Calculated properties

crystal; space group; system; method; remark; theoretical band-gap energy [eV]; observed
Sn5S3Se2; C2/m; on the lattice of Pb5S3Se2; DFT (PBEsol); -; 0.0; SnS0.60Se0.40 (alloy, Pnma): band gap = 1.13 eV (nanostructure, diffuse reflectance)
RhIn2; P4/mmm, No. 123; lattice parameters set to CoIn2 values; r2SCAN meta-GGA; -; 0.0; -
CaLa2Zn3; P4/mmm; -; HISS; -; 0.0; -
Sn4Si5Ge; Imm2; -; r2SCAN meta-GGA; doubtful: the gap is so narrow that the bands may be crossed or inverted; 0.0; -
GeSi5C5Sn; P3m1, No. 156; at a pressure of 10 GPa; r2SCAN meta-GGA; -; 0.0; -
Ag3SnF7; Cm, No. 8; at a pressure of 4 GPa; DFT-LDA; -; 0.4; -
Cs3F2Cl; P-3m1, No. 164; -; B3LYP; -; 6.6; -
Sr2HgO2Cl2; C2/m, No. 12; ε_biax = -0.5% in the (001) plane; LAK; -; 4.1; -
Cs2LiScCl6; P-3m1, No. 164; lattice parameters set to Cs2LiAlCl6 values; HSE06 hybrid DFT; -; 5.5; -
CdZn2Se3; P3m1; at 3 GPa; GW (G0W0@r2SCAN); -; 2.1; -
BaPbSO6; P312, No. 149; lattice parameters set to RaPbSO6 values; HSE06 hybrid DFT; -; 3.0; -
InAlPSb; P21/m; -; HSE06 hybrid DFT; -; 0.0; -